First-principles data

Q: What does PBEsol give for CrRb<sub>4</sub>S<sub>4</sub> [#215]?
A: The D<sub>calc</sub> is 3.124 g/cc, the mean nearest-neighbour distance is 2.673 angstrom, the unit cell dimension a is 6.522 angstrom and the average distance from the Cr site to its 4 nearest neighbors is 2.192 angstrom.

Task: estimate the rev-vdW-DF2 result for TaPt2Te6 [C2/m].
Answer: N(E) within ~0.2 eV of E<sub>F</sub> 0.521 states/eV per atom

Q: What does PET-OMat-S (machine-learned potential) give for SnGeSiS<sub>6</sub> [#9]?
A: The volume per atom is 26 Å^3/atom.

Task: estimate the PBEsol result for WSnO<sub>5</sub> [#26].
Answer: computed band gap 1.3 eV

Q: What does AM05 give for NbInBa<sub>2</sub>O<sub>6</sub> [#38]?
A: The electron effective mass m* is 2.37 m₀.

Q: What does PET-OMAD-S (machine-learned potential) give for PtS [P42/mmc] (+1% biaxial strain in the (100) plane)?
A: The strain energy E<sub>s</sub> is 2.901 meV atom⁻¹ and the mean in-plane stress (negative in compression) is 2.463 GPa.

Task: estimate the PBE result for GeSi<sub>4</sub>C<sub>5</sub> [#160].
Answer: directionally averaged hole effective mass (harmonic mean) 0.589 m₀

Q: What does rigid-ion Morse (force field) give for Sn<sub>2</sub>ZnMnO<sub>6</sub> [#146]?
A: The bulk modulus B is 139 GPa.

Task: estimate the LDA result for W<sub>3</sub>GeSi<sub>5</sub> [#8].
Answer: volume per atom 13 Å^3/atom

Q: What does PBE give for Ca3Zr2S4Te3 [I4mm]?
A: The volume per atom is 30 Å^3/atom.

Experimentally, unstrained AlN (wurtzite, P63mc) has a static permittivity of 9.14 (quoted from earlier experiment).
Q: What does LDA give for AlN (+0.8% biaxial strain in the (10-10) plane)?
A: The static ε<sub>r</sub> is 8.

Task: estimate the PET-OMat-S (machine-learned potential) result for GeY<sub>2</sub>S<sub>4</sub> [#119].
Answer: lowest ω<sub>opt</sub>(Γ) (< 0 if imaginary) -117.3 cm⁻¹

Task: estimate the r2SCAN result for Rb2GeS3 [C2/m] (+3% biaxial strain in the (001) plane).
Answer: computed band gap 2.7 eV

Q: What does r2SCAN give for FePd [Pm-3m] (at 4.5 GPa) (remark: not the ground state)?
A: The computed band gap is 0.0 eV.

Q: What does r2SCAN give for Li2MnO2F [Cc] (-1% biaxial strain in the (001) plane)?
A: The computed band gap is 0.4 eV.

Task: estimate the PBEsol result for Cu<sub>2</sub>Na<sub>2</sub>SeTe [#99].
Answer: directionally averaged hole effective mass (harmonic mean) 0.175 m₀